How well do first-principles methods describe NaMgF3 (Cmcm)?

### Bulk modulus
| source | value | notes |
|---|---|---|
| DFT-r2SCAN | 72 GPa | calculated |
| AFQMC on the volume (with the RPA's size correction and r²SCAN's curve) | 67 GPa | calculated |
| r²SCAN+rVV10 | 75 GPa | calculated |
| expt. | 54 GPa | powder, high-pressure XRD equation of state extrapolated to zero pressure |